Simulation summary

Sr4SnTe5 (space group I4/mmm) by r2SCAN => calculated Eg^dir 1.057 eV
Sr2HfSe4 (space group Pbam), using the Sr2HfS4 cell parameters by DD-RSH-CAM => calculated Eg^dir 1.829 eV
zinc-blende ZnS (space group F-43m), +4.5% shear strain between [110] and [001] by HISS => calculated Eg^dir 3.772 eV, ΔE vs. the undeformed cell 6.481 meV per atom, shear stress 2.359 GPa; vs lab value: unstrained ZnS (sphalerite, F-43m): band gap = 3.6 eV (at Γ)
ordered Si0.5Ge0.5 (space group Imm2), -2.4% (001) biaxial strain by evGW0@r2SCAN => calculated Eg^dir 1.008 eV
ZrMnCoGe (space group F-43m) by B3PW91 => calculated Eg^dir 1.791 eV
TiSn2Se6 (space group C2/m), -1% (001) biaxial strain by HSE06 (remark: doubtful) => calculated Eg^dir 0.899 eV
CaMgPCl (space group R-3m) by r2SCAN+D3(BJ) => calculated Eg^dir 3.083 eV
GaAlB2As4 (space group Amm2) by vdW-DF2 => calculated Eg^dir 0.406 eV
BaCa2As2 (space group P-3m1), on the lattice of BaCa2P2 by ωB97X => calculated Eg^dir 6.453 eV
RbTaSCl4 (space group C2) by HSE06+D3 => calculated Eg^dir 3.870 eV
Li2MgCdSb2 (space group P-4m2) by TASK => calculated Eg^dir 2.044 eV
Cd3ZnS3Se (space group R3m) by GLLB-SC => calculated Eg^dir 2.206 eV
ZnSe (space group P3m1), on the lattice of ZnS by RS-DDH => calculated Eg^dir 3.096 eV; vs lab value: ZnSe (F-43m): band gap = 2.7 eV (p-type)
InAl3P2As2 (space group Amm2) by r2SCAN => calculated Eg^dir 1.556 eV
ScSeF (space group C2/m) by evGW@r2SCAN => calculated Eg^dir 4.010 eV
GaAlNAs (space group Cc), using the GaAlNP cell parameters by GW (G0W0@HSE06) => calculated Eg^dir 2.317 eV
Na2CuAs (space group Cmcm), uniaxial [001] strain of +1% by HSE06 => calculated Eg^dir 1.338 eV, ΔE vs. the undeformed cell 0.296 meV per atom, stress along the uniaxial loading direction (positive for tension) 0.443 GPa
CuAu-I ordered In0.5Ga0.5As, uniaxial [001] strain of +1% by MS2 => calculated Eg^dir 0.197 eV; vs lab value: unstrained In0.5Ga0.5As (alloy, F-43m): band gap = 0.81 eV
MgCd2HgTe4 (space group Pm), at 6 GPa by PBEsol+SOC => calculated Eg^dir 0.467 eV
RbBaAs (space group F-43m), on the lattice of RbBaP by MGGAC => calculated Eg^dir 1.592 eV
In2GaAlN4 (space group Pm) by GW (G0W0@HSE06) => calculated Eg^dir 1.953 eV
Sr2SnO4 (space group Cmce), biaxially strained by -3% in the (100) plane, cell otherwise fixed by r2SCAN+D3(BJ) => calculated Eg^dir 4.418 eV; vs lab value: unstrained Sr2SnO4 (Cmce): optical gap = 4.6 eV (roughly, at an unstated temperature, by optical absorption)
herzenbergite (SnS) by QSGW => calculated Eg^dir 1.807 eV; vs lab value: smallest direct gap = 1.3 eV (alpha-SnS, orthorhombic Pnma, single crystal, 300 K, spectroscopic ellipsometry)
CsPbInCl6 (space group P312), ε = -2.4% along [11-20], all other strain components zero by PBEsol => calculated Eg^dir 3.494 eV